Y3Ni6Al2 (Im-3m): theory against experiment

Lattice constant a
- lab: 8.915 Å (diffraction)
- calculated, r2SCAN: 8.882 Å
- calculated, PBE: 8.909 Å

Volume
- lab: 16.10 Å³/atom (diffraction)
- calculated, r2SCAN: 15.92 Å³/atom
- calculated, PBE: 16.07 Å³/atom